Benchmark for scheelite-type LuVO4

Highest zone-center phonon (calculated without LO-TO splitting): expt.: 830 cm⁻¹ (Raman) | calculated: PET-OMAD-S (machine-learned potential) 779.3 cm⁻¹; SevenNet-l3i5 (machine-learned potential) 801.6 cm⁻¹; HSE06 874.1 cm⁻¹; PBEsol 827 cm⁻¹; r2SCAN 843 cm⁻¹; r2SCAN+D3(BJ)-ATM 846.8 cm⁻¹; HSE12s 901.6 cm⁻¹